When rhombohedral SnCd₃SSe₃ (R3m, #160) is calculated with PBEsol+D3(BJ), the average volume per atom is 21.8 Å³/atom. When Mo6As5P (P-62m) is calculated with DFT (PBEsol), the average volume per atom is 15.5 Å³/atom. When monoclinic MgPt₂Si₂ (C2/m, #12) is calculated with WC, the average volume per atom is 16.6 Å³/atom. We ran rVV10 on tetragonal AgH₄MoNS₄ (I4̄, #82) and found that its average volume per atom is 16.7 Å³/atom. We ran DFT (r2SCAN) on wurtzite beryllium sulfide (P6₃mc, #186) (biaxially strained by -1% in the (0001) plane) and found that its average volume per atom is 14.2 Å³/atom. We ran mBEEF on hexagonal Na₂LiSb (P6₃/mmc, #194) and found that its average volume per atom is 25.0 Å³/atom. When monoclinic CaCdZnS₃ (Cm, #8) is calculated with r2SCAN+D3(BJ)-ATM, the average volume per atom is 24.6 Å³/atom. When NiInGe (F-43m) is calculated with PET-OMat-S (machine-learned potential), the average volume per atom is 17.9 Å³/atom. We ran DFT (PBEsol) on tetragonal K₄Li₄SeS₃ (I4mm, #107) and found that its average volume per atom is 21.7 Å³/atom. We ran DFT (r2SCAN) on trigonal TiMo₃Si₂C₆ (P3m1, #156) (ε_[0001] = -1.5%, uniaxial) and found that its average volume per atom is 11.9 Å³/atom. When Ir2Si (Fm-3m) is calculated with DFT (r2SCAN), the average volume per atom is 14.8 Å³/atom. In experiments on unstrained IrO2 (P42/mnm), the volume is 10.68 Å³/atom (diffraction). We ran PET-OMAD-S (machine-learned potential) on IrO2 (P42/mnm) (-3.6% biaxial strain in the (110) plane) and found that its average volume per atom is 10.0 Å³/atom. We ran DFT (r2SCAN) on hexagonal germanium carbide (GeC) (P6̄m2, #187) (biaxially strained by -2% in the (0001) plane) and found that its average volume per atom is 11.7 Å³/atom. We ran DFT (PBEsol) on rhombohedral WAl₅ (R3̄c, #167) and found that its average volume per atom is 15.2 Å³/atom. We ran vdW-DF on PbGe8Si3 (P3m1) and found that its average volume per atom is 26.1 Å³/atom. When rhombohedral TiVMo₂O₆ (R3, #146) (biaxially strained by +1.2% in the (0001) plane) is calculated with PET-OMat-S (machine-learned potential), the average volume per atom is 11.9 Å³/atom. We ran PET-OMat-S+D3(BJ) (machine-learned potential) on monoclinic InGaSe₂Te (Cm, #8) (biaxially strained by -0.75% in the (001) plane) and found that its average volume per atom is 27.0 Å³/atom. We ran vdW-DF-cx on cubic Nb₆IrPt (Pm3̄, #200) and found that its average volume per atom is 16.9 Å³/atom. When tetragonal La₄Cu₃Zn (P4/mmm, #123) (under 8 GPa) is calculated with MS-PBEl, the average volume per atom is 21.8 Å³/atom. We ran MACE-MPA-0 (machine-learned potential) on monoclinic Sc₄PAsBi₂ (P2/m, #10) (under 1 GPa) and found that its average volume per atom is 22.8 Å³/atom. We ran r2SCAN+rVV10 on Hf3PbO8 (Immm) and found that its average volume per atom is 12.8 Å³/atom. When trigonal Rh₃Cd₂Sb (P3̄m1, #164) is calculated with SevenNet-l3i5 (machine-learned potential), the average volume per atom is 16.9 Å³/atom. We ran hybrid DFT (HSE06) on In6NP4As (P3m1) (at 2 GPa) and found that its average volume per atom is 23.7 Å³/atom. When triclinic NbSe₂IBr (P1̄, #2) is calculated with rVV10, the average volume per atom is 28.6 Å³/atom.